Computed values

We ran PBEsol on orthorhombic Ta₁₃Cu₃ (Amm2) and found that its volume is 16.7 Å³ per atom.

When tetragonal PbMn₂YSi (I4mm) is calculated with PBEsol (remark: not the ground state), the volume is 18.0 Å³ per atom.

We ran r2SCAN on rhombohedral PtMnTe (R3m) and found that its volume is 21.0 Å³ per atom.

When ZnS (P63mc) is calculated with PBEsol, the volume is 19.2 Å³ per atom. When ZnS (10-layer polytype, P63mc) is measured, the volume is 19.76 Å³/atom (diffraction).

We ran r2SCAN+D3(BJ) on monoclinic Mo₃Nb₂Se₁₀ (Cm) ((001)-plane biaxial strain: -2.4%) and found that its volume is 20.1 Å³ per atom.

When ilmenite cadmium metastannate (R3̄) is calculated with LDA, the volume is 12.6 Å³ per atom.

When tetragonal Cu₂Ni₅Ti (I4/mmm) ((001)-plane biaxial strain: +0.8%) is calculated with r2SCAN+rVV10, the volume is 11.1 Å³ per atom.

We ran optB88-vdW on WSTe (P63mc) and found that its volume is 22.2 Å³ per atom.

When hexagonal MgHf₄N₂S (P6̄m2) is calculated with PBEsol, the volume is 15.4 Å³ per atom.

When orthorhombic Ti₂ZrS (Cmcm) is calculated with PBEsol, the volume is 15.9 Å³ per atom.

When monoclinic Be₂F₃I (Cm) is calculated with rev-vdW-DF2, the volume is 19.0 Å³ per atom.

When tetragonal CuAg₇ (P4/mmm) ((110)-plane biaxial strain: -1%) is calculated with MACE-MPA-0 (machine-learned potential), the volume is 17.2 Å³ per atom.

When monoclinic Sn₂CdPbS₄ (P2/m) is calculated with HSE06, the volume is 24.2 Å³ per atom.

When Y3MnAl3Sn2 (P-62m) is calculated with optPBE-vdW, the volume is 22.0 Å³ per atom.

We ran HSE06 on YFeIrSi2 (I-4m2) (+1% biaxial strain in the (001) plane) and found that its volume is 15.7 Å³ per atom.

When cubic Pt₇Co (Fm3̄m) ((001)-plane biaxial strain: -2%) is calculated with HISS (remark: doubtful), the volume is 14.6 Å³ per atom.

When trigonal CrNaRb₂I₆ (P3̄m1) is calculated with HSE06, the volume is 44.5 Å³ per atom.

When hexagonal Cu₄SmLaMg₂ (P6̄m2) (uniaxially strained by +1% along [0001]) is calculated with PBEsol, the volume is 19.6 Å³ per atom.

We ran HSE06 on monoclinic TiCuTlS₃ (P2₁/m) and found that its volume is 20.8 Å³ per atom.

When VNi (P4/mmm) is calculated with r2SCAN, the volume is 11.6 Å³ per atom.

When tetragonal CdIr₄Ca₂Si₃ (P4̄m2) is calculated with AM05, the volume is 17.4 Å³ per atom.

When LiGeBiSe3 (P3m1) is calculated with r2SCAN, the volume is 24.0 Å³ per atom.

When tetragonal WTiRb₂N₄ (I4̄) is calculated with PBEsol, the volume is 18.3 Å³ per atom.

We ran r2SCAN on tetragonal PdCo₂GeSi₂ (P4/mmm) and found that its volume is 12.2 Å³ per atom.